Crystal & Space group & Case & observed & Functional & Remark & Result \\
\hline
Pt$_{3}$FeB$_{4}$ & Pm & - & - & DFT-PBEsol & - & volume 9.9 A^3/atom \\
GaSc$_{2}$YN$_{4}$ & R-3m & - & - & DFT-PBEsol & - & bulk elastic modulus 199 GPa \\
Al$_{2}$TiLuO$_{6}$ & P4/mmm & - & - & MACE-MPA-0 (machine-learned potential) & - & volume 9.7 A^3/atom \\
NiCoLa$_{2}$Se$_{6}$ & R-3 & at the lattice parameters of La$_{2}$CoNiS$_{6}$ & - & DFT-PBE & - & average distance from each atom to its closest neighbor 2.440 Å; mean Se-site bond distance (CN = 2) 2.342 Å \\
rhombohedral CrCl3 & R-3 & -2.25% uniaxial strain along [11-20] & unstrained CrCl3 (P3212): volume 22.60 Å³/atom (diffraction) & r2SCAN+rVV10 & - & volume 21.8 A^3/atom \\
MgSrF$_{4}$ & P4/nmm & - & - & PET-MAD-S 1.6 (machine-learned potential) & - & E$_{f}$ -3.88 eV/atom \\
TaZrSi$_{2}$ & Immm & - & - & DFT-PBE & - & lowest optical phonon frequency at Γ (imaginary shown as negative) 58.66 cm^-1 \\
B20 RuGe & P213 & - & band gap 0.15 eV (B20 cubic, ceramic, electrical resistivity) & DFT-HSE06 & doubtful: the step to a band edge, which was taken from another method's bands, may not hold here & calculated direct band gap 0.686 eV \\
Si2N2O & Cmc21 & -3% biaxial strain in the (001) plane & - & DFT-PBEsol & - & maximum distance from O to its first-shell neighbors 1.624 Å; strain along the (001) plane normal 0.470 % \\
Li$_{2}$AgF$_{3}$ & Immm & pressurized to 4.5 GPa & - & DFT-PBE & - & calculated direct band gap 2.600 eV \\
AlGaO$_{3}$ & R3c & -0.5% biaxial strain parallel to (0001) & AlGaO3 (alloy, R-3c): band gap 6.45 eV (film, XPS energy-loss onset) & PW91 & - & calculated band-gap energy 4.28 eV \\
ordered InSe$_{0.25}$S$_{0.75}$ & Pm & [001]–[010] shear strain: +2.4% & - & PET-OMat-S+D3(BJ) (machine-learned potential) & - & ΔE vs. the undeformed cell 0.683 meV atom⁻¹; σ$_{shear}$ 0.399 GPa \\